First-principles data

crystal & symmetry & case & functional & result & observed \\
\hline
IrPtSi$_{2}$ & P2$_{1}$/m, monoclinic & (010) biaxial strain, ε$_{∥}$ = +2%, ε$_{⊥}$ = 0 & MACE-MPA-0 (machine-learned potential) & strain-induced change in total energy 16.22 meV atom⁻¹; average of the two in-plane principal stresses (tension taken as positive) 8.219 GPa & - \\
Sr$_{2}$HfPbO$_{6}$ & Fm$\bar{3}$m, cubic & - & PBEsol & volume 14.4 Å3/atom & - \\
WSeTe & P6$_{3}$mc, hexagonal & -0.75% equibiaxial strain in (0001) & SevenNet-0+D3(BJ) (machine-learned potential) & volume 22.3 Å3/atom & - \\
YMn6Sn6 & P6/mmm & on the lattice of ZrMn6Sn6 & r²SCAN & largest atomic spin magnetic moment 2.619 μ_B & unstrained YMn6Sn6 (P6/mmm): ordered moment = 1.95 μB (single crystal, for Mn, 1.5 K, single-crystal neutron diffraction) \\
AgCu$_{2}$Sn & Fm$\bar{3}$m, cubic & +4.5% equibiaxial strain in (111) & PBE & electronic density of states near the Fermi level (within about 0.2 eV) 0.250 states/eV per atom; strain-induced change in total energy 31.96 meV atom⁻¹; average of the two in-plane principal stresses (tension taken as positive) 6.598 GPa & - \\
AlGa3N4 & P-43m & - & HSE06 & calculated E$_{g}$ 3.55 eV & Al0.25Ga0.75N (alloy, amorphous): optical gap = 4.1 eV (film, from transmission cutoff near 300 nm, UV-visible transmission) \\
MgAl$_{2}$HfO$_{6}$ & R32, rhombohedral & - & PBE & reciprocal of the direction-averaged inverse hole effective mass 0.803 m₀ & - \\
Nb$_{2}$Zr$_{2}$N$_{3}$ & I4/mmm, tetragonal & - & PBE & electronic density of states near the Fermi level (within about 0.2 eV) 0.478 states/eV per atom & - \\